1. wurtzite CdSe(112̄0) surface, 8.6 Å film: PBE E_vac − E_VBM 5.81 eV [experiment: CdSe (P63mc): ionisation energy 6.62 eV (photoemission)]
2. monoclinic In₃SSe₂ (Cm), two-dimensional (2D) nanosheet, 2 layers: PBE+D3(BJ) (remark: doubtful) E_vac − E_VBM 5.66 eV
3. Y2HfO5 (Cmcm), (001) surface, 5.4 Å film: PBEsol E_vac − E_VBM 4.08 eV
4. tetragonal AsLiMg(100) surface (P4/nmm), 11.8 Å film: r²SCAN E_vac − E_VBM 3.62 eV
5. WMo3O12 (Amm2), sheet, 1 layer: r2SCAN+rVV10 (remark: doubtful) E_vac − E_VBM 8.36 eV
6. orthorhombic As₂Ga₅P₂Sb(100) surface (Imm2), 4.0 Å film: PBEsol E_vac − E_VBM 4.66 eV
7. BrHfN, two-dimensional (2D) nanosheet: PBEsol E_vac − E_VBM 6.20 eV
8. trigonal GaInSe₂ (P3m1), two-dimensional (2D) nanosheet, 4 layers: HSE06 (remark: doubtful) E_vac − E_VBM 5.95 eV